First-principles data

Na3MnCr2S6 (space group C2/m) / r²SCAN / saturation magnetization: 0.54 T
Ba3Ag2Zn2 (space group Immm) / r²SCAN / volume per atom: 33.1 Å³/atom
YCoS$_{3}$ (space group Pnma) / HSE / calculated E$_{gap}$: 0.98 eV
C6H7N3O (space group C2/c) / r²SCAN + spin-orbit coupling / spin-splitting energy ΔE (VB): 0.00 meV / valence-band spin-splitting strength α$_{v}$: 0.00 eV Å / spin splitting of the conduction band: 0.00 meV / k-linear conduction-band spin-splitting coefficient: 0.00 eV Å
Sr2RuIrSi2 (space group P-4m2) / r²SCAN / optical absorption per unit volume of a small spherical particle in water between 400 and 700 nm: 22 μm²/μm³ / optical absorption per unit volume of a small spherical particle in water between 700 and 1350 nm: 8.5 μm²/μm³
C$_{21}$H$_{15}$BrN$_{2}$S (space group P$\bar{1}$) / HSE / calculated E$_{gap}$: 2.85 eV
Y4CuAg (space group P4/mmm) / r²SCAN / DOS at E$_{F}$: 0.79 per eV per atom
BaRuZnP (space group P4/nmm) / r²SCAN / unsigned quadrupole coupling constant (QCC) of Ru: 67.2 MHz / highest Ru NQR frequency: 20.2 MHz / electric field gradient (EFG) V$_{zz}$ at zinc nuclei: 1.46 ×10²¹ V/m² / EFG asymmetry parameter η at the Zn site: 0.00 / unsigned quadrupole coupling constant (QCC) of Zn: 4.30 MHz / highest Zn NQR frequency: 1.29 MHz
Tl$_{2}$Hg$_{2}$PaI$_{6}$ (space group C2/m) / HSE / calculated E$_{gap}$: 2.64 eV
EuCo$_{2}$Al$_{9}$ (space group P6/mmm) / r²SCAN / volume per atom: 17.1 Å³/atom [observed: volume 17.40 Å³/atom (293 K, diffraction)]
YScB12 (space group P4/mmm) / r²SCAN / average Bader volume of Y: 15.0 Å3 / average Bader volume of Sc: 12.6 Å3 / average Bader volume of B: 9.0 Å3
Ru$_{2}$ZnSb (space group Fm$\bar{3}$m) / r²SCAN / shear modulus of elasticity: 100 GPa / Young modulus: 260 GPa / Poisson's ratio: 0.29 / ρ$_{calc}$: 10.9 g/cm³ / inverse volume compressibility: 211 GPa / universal elastic anisotropy index: 0.01
LaNb$_{2}$N$_{4}$ (space group Cmcm) / r²SCAN / Nb–N nearest-neighbor distance: 2.05 angstrom / La–N nearest-neighbor distance: 2.52 angstrom
Na$_{2}$DyYS$_{4}$ (space group P2/m) / r²SCAN / valence-band separation E$_{v1}$ − E$_{v2}$: 0.00 eV
Cr$_{2}$Ni$_{9}$Zn (space group P4/mmm) / r²SCAN / elastic stiffness constant C$_{11}$: 269 GPa / elastic stiffness constant C$_{12}$: 160 GPa / elastic stiffness constant C$_{13}$: 150 GPa / elastic stiffness constant C$_{33}$: 268 GPa / elastic stiffness constant C$_{44}$: 135 GPa / elastic stiffness constant C$_{66}$: 143 GPa
rock-salt neodymium monophosphide / r²SCAN / imaginary dielectric function ε$_{2}$ (interband only) at 0.5 eV: 5.3 / imaginary dielectric function ε$_{2}$ (interband only) at 0.75 eV: 12 / imaginary dielectric function ε$_{2}$ (interband only) at 1 eV: 11 / imaginary dielectric function ε$_{2}$ (interband only) at 1.25 eV: 11 / imaginary dielectric function ε$_{2}$ (interband only) at 1.5 eV: 11 / imaginary dielectric function ε$_{2}$ (interband only) at 2 eV: 8.7
CaPd$_{2}$In (space group P6$_{3}$/mmc) / r²SCAN / reflectance at 450 nm: 48 % / reflectance at 550 nm: 50 % / reflectance at 633 nm: 61 % / reflectance at 650 nm: 65 %
BaIrGeBi (space group P4/nmm) / r²SCAN+rVV10 / DOS at E$_{F}$: 0.30 per eV per atom
K$_{2}$U(BO$_{3}$)$_{2}$ (space group R$\bar{3}$m) / r²SCAN+U / electron effective mass: 2.40 m_e
La$_{5}$In$_{2}$Sb (space group I4/mcm) / r²SCAN / avg. Bader charge (La): 1.01 e / avg. Bader charge (In): -1.62 e / avg. Bader charge (Sb): -1.84 e
W$_{6}$Co$_{6}$C (space group Fd$\bar{3}$m) / r²SCAN / electric field gradient (EFG) V$_{zz}$ at tungsten nuclei: 9.95 ×10²¹ V/m² / EFG asymmetry parameter η at the W site: 0.25 / electric field gradient (EFG) V$_{zz}$ at carbon nuclei: 0.00 ×10²¹ V/m²
Ti$_{4}$OTe$_{9}$I$_{4}$ (space group C2/c) / r²SCAN+rVV10 / electron effective mass: 2.40 m_e
Ti$_{2}$Pd$_{2}$AlSb (space group I$\bar{4}$2d), antimony-121 Mössbauer spectra / r²SCAN / isomer shift at Sb nuclei (InSb standard): 2.17 mm/s / Sb quadrupole interaction eQV_zz: -0.51 mm/s / electric field gradient (EFG) V$_{zz}$ at antimony nuclei: 1.17 ×10²¹ V/m² / EFG asymmetry parameter η at the Sb site: 0.00
C$_{5}$H$_{6}$N$_{2}$S (space group C2/c) / r²SCAN+rVV10 / B/G ratio: 2.06 / longitudinal wave speed c$_{L}$: 3.90 km s⁻¹ / speed of sound (transverse waves): 2.12 km s⁻¹ / Debye velocity: 2.36 km s⁻¹ / characteristic Debye temperature Θ: 327 K / minimal lattice thermal conductivity (k$_{min}$): 0.98 W/m-K